Simulation summary

Compound  Space group  Case  Theory  Remark  Result  expt.
chalcopyrite ZnSiAs₂  -  (110)-oriented surface, t_film = 7.9 Å  RPBE  -  calculated smallest direct gap 0.876 eV  bulk ZnSiAs2 (chalcopyrite, I-42d): smallest direct gap 2.13 eV (300 K, A transition, pseudodirect material)
alpha-GaN  -  (101̄0)-oriented surface, t_film = 13.8 Å  HSE06@PBE  -  electron affinity 3.65 eV  electron affinity 4.06 eV ((10-10) face, scanning tunnelling spectroscopy in vacuum)
SnSSe  P6̄m2, No. 187  -  rVV10  doubtful  density of states within about 0.4 eV of the Fermi level 0.458 states/eV per atom  -
Nb₂PdS₆  -  nanosheet  DFT (PBE)  -  density of states within about 0.4 eV of the Fermi level 0.168 states/eV per atom  -
AgBP₂S₆  C2, No. 5  nanosheet, 2 monolayers  r2SCAN+rVV10  -  cleavage energy 0.24 J/m²  -
CuAl  P6̄m2, No. 187  -  r2SCAN meta-GGA  -  lattice constant a 2.747 Å; lattice constant c 4.056 Å  -
GaMg₂Be₉  P6̄2m, No. 189  -  DFT (PBE)  -  density of states within about 0.4 eV of the Fermi level 0.176 states/eV per atom  -
Cr3Fe2  C2/m  -  MEAM (force field)  -  lowest optical phonon at the zone centre (negative if imaginary) 136.0 cm⁻¹  -
HfS₃  P2₁/m, No. 11  nanosheet, 1 ML  PBE+D3(BJ)  -  cleavage energy 0.40 J/m²  -
GeBi₂Te₄  R3m, No. 160  -  r2SCAN+SOC  doubtful: it includes the strain energy of another functional's geometry  formation energy -0.12 eV per atom  GeBi2Te4 (alloy, R-3m): formation enthalpy -114 kJ/mol (quantitative DTA)
MoN  P6₃/mmc, No. 194  -  DFT-LDA  -  density of states within about 0.4 eV of the Fermi level 0.446 states/eV per atom  -
ZnCdMg₂O₄  P3m1, No. 156  point defect V_{Cd}×, 32-site supercell  DFT (PBEsol)  -  net spin moment of the cell 2 μB; largest spin moment on one atom 0.400 μB  -
Pd₅PtSi₃  Amm2, No. 38  (010)-oriented surface, t_film = 5.6 Å  DFT (PBE)  -  work function 4.66 eV  -
NiPtGeSi  P2₁/m, No. 11  (010)-oriented surface, t_film = 5.3 Å  DFT (PBEsol)  -  work function 4.79 eV  -
ordered Si₀.₅Ge₀.₃Sn₀.₂  Cm, No. 8  point defect P_{Si} (site 4 of 5), 1/15 substitution  r2SCAN meta-GGA  doubtful  net spin moment of the cell 0.379 μB; largest spin moment on one atom 0.026 μB  -
hcp Ru  P6₃/mmc, No. 194  (0001)-oriented surface, t_film = 10.7 Å  DFT (PBE)  -  work function 4.92 eV  work function 5.4 eV ((0001) face)
CoTiSi  Pnma, No. 62  (010)-oriented surface, t_film = 5.5 Å  DFT (PBE)  doubtful: it includes the strain energy of another functional's geometry  surface energy 2.43 J/m²  -
SnSi2Ge3  P3m1  neutral Sn-on-Ge antisite (site 1 of 6), 48-atom cell, from the pure elements  DFT (PBEsol)  -  formation energy 0.22 eV  -
ordered Sn₀.₅Ge₀.₅O₂  Cmmm, No. 65  (100)-oriented surface, t_film = 16.3 Å  PBE0@PBE  -  ionization potential 9.62 eV  -
L10 NiFe  P4/mmm  (101) surface, 6.1 Å film  EAM (force field)  -  surface energy 1.76 J/m²  -
rock salt InP  -  (110)-oriented surface, t_film = 5.8 Å  rSCAN  -  density of states within about 0.2 eV of the Fermi level 0.560 states/eV per atom  -
CaAg4Bi2  R-3m  (10-10) surface, 5.6 Å film  DFT (PBE)  -  density of states within about 0.2 eV of the Fermi level 0.400 states/eV per atom  -
alpha-Si₃N₄  -  -  DFT (PBEsol)  doubtful: it includes the strain energy of another functional's geometry  formation energy -1.22 eV per atom  formation enthalpy -850.9 kJ/mol (α)
AlGaPSb  -  (112̄0)-oriented film, about 8 Å thick, orientation given in the ordered crystal's axes, with nitrogen in place of the outermost antimony  HSE06@PBE  -  ionization potential 5.69 eV  -